GGA-PBE gives RbHfNF₂ (No. 139) a mass per unit volume of 6.41 g/cm^3, a signed distance to the hull of all other phases (positive above) of 224 meV per atom and an E_coh of 5.36 eV per atom.
HSE gives AgAuSe₂ (No. 12) a calculated band gap of 0.00 eV.
r²SCAN predicts that Y₂AuZn₂Sn (No. 156) has a G of 41 GPa and a Young's modulus of 105 GPa.
r2SCAN+U gives LiCoF4 (Cc) a formation energy of -2.50 eV per atom.
r²SCAN gives LiRh₃NbO₈ (No. 166) a V/N of 11.7 Å^3/atom.
When Cu2CdSnSe4 (I-42m) is measured, the volume is 24.26 Å³/atom (diffraction). r²SCAN predicts that stannite-type copper cadmium tin selenide has a V/N of 24.6 Å^3/atom.
r²SCAN predicts that PbCrO₃ (No. 227) has a mass per unit volume of 8.21 g/cm^3, a signed distance to the hull of all other phases (positive above) of 170 meV per atom, an E_coh of 4.66 eV per atom and a Fermi-level density of states of 0.52 per eV per atom.
r2SCAN+rVV10 gives Ti₂N₂BrF (No. 11) a magnetic moment of 0.00 μB per atom.